When Ta₂CoAl₄ (Cm) is calculated with PBEsol+SOC, the magnetic moment is 0.07 μ_B/atom.

We ran DFT (PBEsol) on CoRuCu₁₀ (Pm) (remark: doubtful) and found that its magnetic moment is 0.12 μ_B/atom.

We ran hybrid DFT (HSE06) on Ti₂Ag (Cmmm) and found that its magnetic moment is 0.84 μ_B/atom.

When NpAu₂Sn₂ (I4/mmm) is calculated with DFT (LDA) (remark: not the ground state), the magnetic moment is 0.85 μ_B/atom.

When Fe₆InSi (R3̄m) (ferromagnetic order) is calculated with DFT (PBEsol), the magnetic moment is 1.41 μ_B/atom.

When AlCoNiCu (Pmmm) is calculated with PBEsol+SOC, the magnetic moment is 0.18 μ_B/atom.

We ran MGGAC on TaMoCo5Cu (P4/mmm) and found that its magnetic moment is 0.13 μ_B/atom.

When Ti3Co4 (I4/mmm) is calculated with BEEF-vdW, the magnetic moment is 0.67 μ_B/atom.

We ran DFT (LDA) on HgMnSeTe (P3m1) and found that its magnetic moment is 1.23 μ_B/atom.

We ran DFT (PBEsol) on ScBi₃Ru₂O₉ (C2/m) (pressurized to 10 GPa) and found that its magnetic moment is 0.10 μ_B/atom.

When Co₄Al₃Si (P4/mmm) (pressurized to 10 GPa) is calculated with optPBE-vdW, the magnetic moment is 0.14 μ_B/atom.

We ran MS-PBEl on ScHfIrCo (F4̄3m) ((110) plane strained biaxially by +2%) and found that its magnetic moment is 0.27 μ_B/atom.

When Co7Ir (P4/mmm) is calculated with HSE12 (remark: doubtful: the cell isn't fully relaxed), the magnetic moment is 1.99 μ_B/atom.

When Cr₂TaNbC₄ (Cmmm) is calculated with optPBE-vdW, the magnetic moment is 0.53 μ_B/atom.

When CuGe₂O₅ (P1̄) (with the lattice vectors of CdGe₂O₅) is calculated with BLYP+D3(BJ), the magnetic moment is 0.12 μ_B/atom.

When FeRh2Ge (I4/mmm) (spins parallel) is calculated with PBEsol+SOC, the magnetic moment is 0.92 μ_B/atom. In the lab, FeRh2Ge (phase not stated) shows a saturation moment per atom of 0.547 μB (77 K, in 3 kOe).

When Co₅CuAl₄ (P4/mmm) (pressurized to 2.5 GPa) is calculated with DFT (PBEsol), the magnetic moment is 0.07 μ_B/atom.

When Mn₂RhSe₄ (C2/m) (magnetic ordering: UUD) is calculated with vdW-DF-cx, the magnetic moment is 0.25 μ_B/atom.

When Co₄Ni₃Ru (P2/m) is calculated with DFT (PBEsol), the magnetic moment is 1.07 μ_B/atom.

We ran MS-B86bl on RhFe₃ (Pmmn) and found that its magnetic moment is 2.01 μ_B/atom. In experiments on Fe0.75Rh0.25 (alloy), the saturation moment per atom is 2.39 μB (0 K).

We ran DFT (r2SCAN) on Mn₂Pd₄InBi (R3̄m) and found that its magnetic moment is 1.14 μ_B/atom.

We ran PBEsol+U on CsCrSb₂S₇ (C2) (spin spiral, turn angle 120°) and found that its magnetic moment is 0.00 μ_B/atom.

When Co₂Cu₃Pt₃ (Pm) is calculated with hybrid DFT (HSE06), the magnetic moment is 0.59 μ_B/atom.

We ran WC on Li₂CoCrO₄ (C2/m) and found that its magnetic moment is 0.00 μ_B/atom.

We ran DFT (PBEsol) on VMoCo8 (P4/m) and found that its magnetic moment is 0.72 μ_B/atom.

We ran hybrid DFT (HSE06) on BaCo2Ge (P63/mmc) and found that its magnetic moment is 0.99 μ_B/atom.

When Ta₂MnCuPt₁₂ (I4/mmm) ((001) plane strained biaxially by +1%) is calculated with SCAN+rVV10, the magnetic moment is 0.32 μ_B/atom.

When FeZnSn2O6 (R3) is calculated with DFT (PBEsol), the magnetic moment is 0.41 μ_B/atom.

When Co (Fm-3m) (spins parallel) is calculated with DFT (r2SCAN), the magnetic moment is 1.84 μ_B/atom. Experimentally, Co (fcc, Fm-3m) has a saturation moment per atom of 1.7 μB (approximate value).

We ran v2-sregTM on α-NiMoO₄ and found that its magnetic moment is 0.33 μ_B/atom.

We ran DFT (r2SCAN) on CuMn₂NbO₆ (R3) and found that its magnetic moment is 0.20 μ_B/atom.

We ran PBEsol+SOC on L10-ordered PtFe (remark: not the ground state) and found that its magnetic moment is 0.00 μ_B/atom. In the lab, it shows a net moment of 1.7 μB/atom.